DFT results

crystal, symmetry, case, functional, remark, computed bandgap energy [eV], measured
LiFePb2O6, I4/m, -, LDA+U, -, 0.00, -
monoclinic C₄MnNSe₅, C2/c, -, HLE16, -, 1.14, -
tetragonal PtCr, P4/mmm, "ε_[001] = -1%, uniaxial", mBEEF, -, 0.00, -
triclinic C₄H₁₀N₄S₂, P1̄, under 4 GPa pressure, optB88-vdW, -, 3.20, -
orthorhombic Rh₅Mo, Cmmm, -, PBEsol, -, 0.00, -
trigonal Cd₃Mg₃S₄Se₂, P3m1, +3% equibiaxial strain in (0001), M08-HX, -, 4.57, -
PbMg2Se2Te, P3m1, -, SCAN, -, 0.93, -
TiSeS, P-4m2, -, MS-B86bl, -, 0.00, -
TaNb2Mo8, C2/m, +1% biaxial strain in the (001) plane, HSE06, -, 0.00, -
orthorhombic Ca₃BaS₄, Cmmm, atomic ordering with Imma symmetry, HSE06, -, 3.21, -
orthorhombic Pb₄Au₃SrBaAs, Pmm2, -, MS-PBEl, -, 0.00, -
rhombohedral ZnCdSeTe, R3m, lattice fixed to that of MgZnSeTe, HSE06, -, 0.87, -
tetragonal HfCrF₆, I4/mmm, antiferromagnetic order between adjacent (001) planes, HSE06, -, 3.80, -
ZnN4H8Cl2, C2/m, -, PBEsol, -, 4.32, -
orthorhombic InAuAgBa₂, Imm2, -, TPSS, -, 0.00, -
triclinic C₁₈H₁₂CuS₁₂, P1̄, +0.75% equibiaxial strain in (010), HSE06+D3(BJ), -, 0.00, -
triclinic C₆H₁₂S₂, P1̄, under 1.5 GPa pressure, GW (G₀W₀@HSE06), -, 5.04, -
trigonal Mg₃Rh₂, P3̄m1, lattice fixed to that of Rh₂In₃, LDA, -, 0.00, -
TiCr2Co9, P4/mmm, -, PBEsol+DMFT, -, 0.00, -
ZrTe5, Cmcm, -, rev-vdW-DF2, -, 0.00, "band gap = 0.04 eV (255 K, ARPES)"
trigonal Zn₆STe₅, P3m1, -, GW (G₀W₀@PBEsol), -, 1.30, -
Sb2S3, -, sheet, r2SCAN, "doubtful: the cells may differ in a second way, such as a distortion that only some of them made, so their differences needn't come from the stated change", 1.56, -
TaSn2, Fddd, -, r2SCAN, -, 0.00, -
monoclinic Ag₁₆RuCo, C2/m, -, PBEsol, doubtful, 0.00, -